{"formula": "NiAs-type scandium monotelluride", "case": "+3% [11-20] uniaxial strain", "xc": "GGA-PBEsol", "lowest zone-center optical phonon frequency (negative if imaginary) [1/cm]": 119.0}
{"formula": "BaOsRuO6", "sg": "P312", "xc": "r²SCAN", "remark": "doubtful", "theoretical E_gap [eV]": 0.30}
{"formula": "Ti5W3", "sg": "P4/mmm", "xc": "GGA-PBEsol", "remark": "doubtful", "bulk resistivity at room temperature [uOhm cm]": 76.6}
{"formula": "Pd6Te3Se", "sg": "R3", "xc": "PET-OMat-S (machine-learned potential)", "compression modulus [GPa]": 82}
{"formula": "WVSi2", "sg": "P-6m2", "xc": "PET-OMAD-S (machine-learned potential)", "ΔE_f [eV/atom]": -0.24}
{"formula": "Au8OF6", "sg": "R-3", "xc": "HSE", "remark": "without LO-TO splitting", "highest Γ-point phonon frequency [1/cm]": 469}
{"formula": "RbPtO6Cl", "sg": "P312", "case": "+1% uniaxial strain along [0001]", "xc": "SevenNet-0 (machine-learned potential)", "energy relative to the unstrained structure [meV atom⁻¹]": 0.274, "applied uniaxial stress (σ > 0 for tension) [GPa]": 0.583}
{"formula": "Sr3Sc2Cu2O5Se2", "sg": "I4/mmm", "xc": "HSE", "V/N [Å³ per atom]": 16.1}
{"formula": "V4Ir6AlIn", "sg": "I4/mmm", "xc": "AM05", "density of states within about 0.4 eV of the Fermi energy [states/eV per atom]": 0.831}
{"formula": "Pb2C", "sg": "I-4m2", "xc": "HISS", "lowest zone-center optical phonon frequency (negative if imaginary) [1/cm]": -30.39}
{"formula": "SnGe2Si5", "sg": "Pmm2", "case": "-2.4% biaxial strain in the (100) plane", "xc": "r²SCAN", "remark": "without LO-TO splitting", "highest Γ-point phonon frequency [1/cm]": 495}
{"formula": "chalcopyrite ZnGeAs2", "sg": "I-42d", "expt.": "volume = 22.40 Å³/atom (diffraction)", "xc": "GGA-PBEsol", "V/N [Å³ per atom]": 22.4}